Computed values

MgNb2O6 in P-31m | GW (G₀W₀@r²SCAN) | calculated minimum direct energy gap 4.975 eV; vs experimental value: MgNb2O6 (Pbcn): optical gap = 4.2 eV (single crystal, 15 K, optical absorption edge)
Ag2SnSe2Te in Cmc21, at 1 GPa | PBE0-1/3 | volume 29 Å^3/atom
SrMg2La in Fm-3m | DFT-r2SCAN | volume 34 Å^3/atom
LaCr2AlO6 in R3 | MACE-MPA-0+D3(BJ) (machine-learned potential) (remark: not the ground state; without LO-TO splitting) | maximum zone-center phonon frequency (no LO-TO splitting) 734 cm⁻¹
MoMnAs in P-43m, +1.5% uniaxial strain along [110] | DFT-HSE06 | density of electronic states g(E) within roughly 0.4 eV on either side of the Fermi level 0.192 states/eV per atom | ΔE vs. the undeformed cell 2.026 meV atom⁻¹ | uniaxial stress σ (positive in tension) 2.909 GPa
Sr2IrCoSi2 in P-4m2 | optB88-vdW | K0 43 GPa
InB6N4As3 in Imm2 | DFT-r2SCAN | distance from indium to the furthest atom in its first coordination sphere 2.138 Å
Cs2MnF5 in P4/mmm | DFT-HSE06 (remark: not the ground state) | calculated bandgap energy 3.2 eV
Sr4Hf3O10 in I4/mmm, at 5 GPa | PET-OMat-S+D3(BJ) (machine-learned potential) | volume 14 Å^3/atom
CrV2WN4 in P-6m2, -1.5% uniaxial strain along [0001] | DFT-PBEsol | density of electronic states g(E) within roughly 0.2 eV on either side of the Fermi level 0.522 states/eV per atom | ΔE vs. the undeformed cell 5.207 meV atom⁻¹ | uniaxial stress σ (positive in tension) -12.45 GPa
Au2NiSn in P4/mmm | DFT-r2SCAN | θD^el 163.2 K
Fe2AgIn3 in P4/mmm | DFT-PBEsol | lowest optical phonon frequency at Γ (imaginary shown as negative) 55.28 cm⁻¹
Ag4SnSiS6 in Cm, +4.5% shear strain between [100] and [010] | PET-MAD-S 1.6 (machine-learned potential) | ΔE vs. the undeformed cell 1.640 meV atom⁻¹ | shear stress 0.543 GPa
C10H10F6IN2P in C2/m | PET-MAD-S 1.6+D3(BJ) (machine-learned potential) | volume 12 Å^3/atom; vs experimental value: volume = 12.15 Å³/atom (100 K, diffraction)
InBiSb2S3Te3 in Cm, Cm order with 100% unlike pairs | r²SCAN+D3(BJ) | heat of formation -0.3 eV/atom
Mo3InC2 in P63/mmc | DFT-r2SCAN | volume 13 Å^3/atom